Computed values

- AgCu2PS4 (Pmn2_1): DFT-r2SCAN distance from phosphorus to the furthest atom in its first coordination sphere 2.082 Å
- LaPdGa3 (I4mm): DFT-PBEsol bulk elastic modulus 93 GPa
- ZrNi6P4 (P-6m2): DFT (LDA) theoretical energy band gap 0.0 eV
- Sr3AsClBr2 (P4/mmm): MS-B86bl atomic volume 36 A^3/atom
- InGa5AlAs7 (R3m): PET-OMat-S (machine-learned potential) formation energy per atom -0.3 eV/atom
- rhombohedral ZnIn2S4 (R3m), (0001)-plane biaxial strain: +1.5%: PET-OMAD-S+D3(BJ) (machine-learned potential) atomic volume 22 A^3/atom; vs observed: unstrained ZnIn2S4 (R3m): volume 22.65 Å³/atom (diffraction)
- wurtzite BeO (P63mc), -1% biaxial strain in the (10-10) plane: DFT-PBEsol atomic volume 7 A^3/atom; vs observed: unstrained BeO (P63mc): volume 6.90 Å³/atom (diffraction)
- NbMo6 (R-3m): LDA (VWN) DOS within ~0.2 eV of E_F 0.532 states/eV per atom
- ordered In0.75Ga0.25As (P-4m2), (110)-plane biaxial strain: -0.75%: PET-OMAD-S (machine-learned potential) lowest optical phonon frequency at Γ (imaginary shown as negative) 45.09 1/cm
- MoP2 (C2/m): vdW-DF (remark: doubtful: it includes the strain energy of another functional's geometry) formation energy per atom -0.3 eV/atom
- Cd4SnS4Te (R3m): PET-OMat-S (machine-learned potential) elastic stiffness constant C44 25.13 GPa, ν_H 0.327, longitudinal sound velocity v_l (polycrystalline) 3.856 km/s, transverse wave speed c_T in a polycrystalline solid 1.954 km/s, Debye temperature from elastic constants 229.1 K
- La2Ag3AuSi4 (C222): PET-MAD-S 1.6 (machine-learned potential) atomic volume 20 A^3/atom
- CsRbS (P4_2/mmc): GAM atomic volume 44 A^3/atom
- Ag5Au (Pmmm): MACE-MPA-0 (machine-learned potential) formation energy per atom 0.0 eV/atom
- K2SeCl4 (I4/mmm): LAK conduction-band effective mass 0.74 m_e
- Ga5Al3Sb4As4 (Amm2), -3% uniaxial strain along [100]: PET-OMat-S (machine-learned potential) (remark: without LO-TO splitting) highest optical phonon frequency at Γ 340 1/cm
- AlPS2Se2 (P1): DFT-PBEsol arithmetic mean of the Voigt and Reuss shear moduli 14.71 GPa, Young's modulus E in the Hill approximation 36.24 GPa, ν_H 0.232, longitudinal sound velocity v_l (polycrystalline) 3.595 km/s, transverse wave speed c_T in a polycrystalline solid 2.124 km/s
- CaFeOS (P2_1), (100)-plane biaxial strain: -2.4%: DFT-r2SCAN highest Γ-point phonon frequency of the simulation cell 593.5 1/cm, maximum site-projected spin moment 3.129 μB, energy difference ΔE with respect to the unstrained lattice 8.642 meV atom⁻¹, average in-plane normal stress (+ tensile, − compressive) -3.308 GPa
- Al3BNP3 (Cm), P = 2 GPa: DFT (LDA) (remark: doubtful: the gap is so narrow that the bands may be crossed or inverted) theoretical direct gap E_g,dir 0.147 eV
- Ba3Mg2As4 (C2/m), P = 4.5 GPa: r2SCAN0 theoretical direct gap E_g,dir 0.421 eV
- KRb2F3 (I4/mmm): MS1 conduction-band effective mass 0.67 m_e
- MgCd2WO6 (R3), P = 5 GPa: DFT-r2SCAN cell length a 5.383 Å, lattice constant c 13.41 Å, theoretical density 7.833 g cm⁻³, average nearest-neighbor distance 1.982 Å, shortest W–X distance (X in the first shell) 1.915 Å, distance from tungsten to the furthest atom in its first coordination sphere 1.916 Å
- Ti2Al (Cmcm): DFT-r2SCAN λ_e-ph 0.508, electron MFP at 300 K 2.788 nm
- Sc4TiVNi6 (C2/m), P = 10 GPa: HISS theoretical energy band gap 0.0 eV
- Ti5Ir (Cmmm): DFT-PBEsol atomic volume 16 A^3/atom
- Li2RhIn (F-43m): r2SCAN+rVV10 DOS within ~0.2 eV of E_F 0.336 states/eV per atom, average v_F 7.967 10⁵ m/s
- ordered HgS0.5Se0.5 (P-4m2): DFT-PBEsol lowest optical phonon frequency at Γ (imaginary shown as negative) 17.22 1/cm
- SbNbO4 (P2_1/c): DFT-r2SCAN highest Γ-point phonon frequency of the simulation cell 892.9 1/cm
- Ge5SSe3Te (R3m), (0001)-plane biaxial strain: +1%: DFT-r2SCAN (remark: without LO-TO splitting) highest optical phonon frequency at Γ 247 1/cm
- CsRbZn2P2 (P-3m1): DFT-PBEsol Debye temperature from elastic constants 276.5 K
- Cu2SnBr6 (R-3), P = 2 GPa: DD-RSH-CAM theoretical direct gap E_g,dir 2.670 eV
- Ge3STe2 (Cm): PET-OMat-S (machine-learned potential) formation energy per atom -0.1 eV/atom